First-principles data

Bi2 Hf1 Nb1 (Pmma), spin polarization neglected by r2SCAN+D4 -> average volume per atom 26.1 Å³ per atom
calcium subnitride (R$\bar{3}$m) by r²SCAN -> average volume per atom 23.9 Å³ per atom; vs lab value: volume = 24.02 Å³/atom (298 K, diffraction)
TbFe6Sn4 (R-3m) by r²SCAN -> average volume per atom 16.9 Å³ per atom
1T-zirconium(IV) telluride by r²SCAN -> average volume per atom 32.5 Å³ per atom